Simulation summary

Task: estimate the HSE06 result for Zr3Pt (#223).
Answer: volume per atom 20.0 A^3/atom

Q: What does r2SCAN+SOC give for ordered InAs0.8Sb0.2 (#82) (under +3.6% shear between [001] and [110])?
A: The elastic strain energy is 4.228 meV/atom and the τ_shear is 1.280 GPa.

Task: estimate the rSCAN result for NaAlAsH (P63mc).
Answer: E_f -0.56 eV atom⁻¹

Task: estimate the PBEsol result for MgZn2F6 (#162) (remark: without LO-TO splitting).
Answer: highest optical phonon frequency at Γ 466 1/cm

Task: estimate the RPA@r2SCAN result for LiTiPtTl (#216).
Answer: E_f -0.49 eV atom⁻¹

Task: estimate the PBEsol+DMFT result for MgVO3 (#63).
Answer: largest screened d-shell local moment in the paramagnetic phase 1.010 μ_B and maximum instantaneous local moment of a d shell 1.585 μ_B

Task: estimate the PBEsol result for InAl3As4 (P-43m) (+0.8% uniaxial strain along [001]) (remark: without LO-TO splitting).
Answer: highest optical phonon frequency at Γ 361 1/cm

Task: estimate the HSE06 result for RbAuF6 (#166).
Answer: bulk modulus K 13 GPa

Q: What does r2SCAN+D3(BJ)-ATM give for K2TlPO4 (#44)?
A: The theoretical energy band gap is 4.25 eV.

Q: What does LAK give for PtN2O2 (R-3m) (remark: doubtful: it includes the strain energy of another functional's geometry)?
A: The E_f is -0.40 eV atom⁻¹.

Q: What does r2SCAN give for V2AlZn5 (#21)?
A: The volume per atom is 14.6 A^3/atom.

Task: estimate the HSEsol result for TiAu4Al (#65).
Answer: electronic DOS in a window of about ±0.2 eV centered on the Fermi energy 0.162 states/eV per atom, isotropic shear modulus μ (Hill approximation) 52.61 GPa, Young's modulus (Voigt–Reuss–Hill average) 143.8 GPa, Voigt-Reuss-Hill Poisson ratio ν_VRH 0.366, longitudinal acoustic velocity (polycrystalline average) 4.096 km s⁻¹ and aggregate shear-wave velocity VS 1.882 km s⁻¹

Measurements on GaCl3 (C2/m) find a volume of 29.31 Å³/atom (diffraction).
Q: What does rVV10 give for GaCl3 (P-1)?
A: The volume per atom is 28.4 A^3/atom.

Task: estimate the PBEsol result for Ba2Au3 (#166).
Answer: E_f -0.65 eV atom⁻¹

Q: What does PET-OMat-S (machine-learned potential) give for KNa2Au3SbP (#160) (ε_biax = +0.8% in the (0001) plane) (remark: without LO-TO splitting)?
A: The highest optical phonon frequency at Γ is 319 1/cm.

Task: estimate the LAK result for MoSi (#221).
Answer: volume per atom 14.2 A^3/atom

Task: estimate the HSE06 result for Sr2ScLaIr (#123) (remark: without LO-TO splitting).
Answer: highest optical phonon frequency at Γ 163 1/cm

Task: estimate the DD-RSH-CAM result for MgY2Te4 (#166).
Answer: theoretical direct band gap 2.848 eV

Task: estimate the HSE06 result for Mg4Co3PtSb4 (#215).
Answer: volume per atom 18.5 A^3/atom

Q: What does MS-PBEl give for PdAuNiSn2 (#156) (ε_biax = -0.5% in the (10-10) plane)?
A: The electronic DOS in a window of about ±0.2 eV centered on the Fermi energy is 0.400 states/eV per atom.

Task: estimate the r2SCAN result for Ti2Ge (P63/mmc).
Answer: density 5.982 g cm⁻³, average nearest-neighbor distance 2.620 Å, a 4.488 Å, c 5.357 Å and Ge-site bond length averaged over the 11 nearest neighbours 2.785 Å

Task: estimate the HSE06 result for AgTlSe2 (R-3m).
Answer: electronic DOS in a window of about ±0.2 eV centered on the Fermi energy 0.425 states/eV per atom and average vF 5.055 10⁵ m/s

Q: What does LDA give for Co2IrAl3 (P4/mmm)?
A: The electronic DOS in a window of about ±0.2 eV centered on the Fermi energy is 0.447 states/eV per atom and the maximum local spin moment is 0.000 μ_B.

Q: What does HSE06 give for Mn3CdN (#221) (remark: not the ground state)?
A: The volume per atom is 14.7 A^3/atom.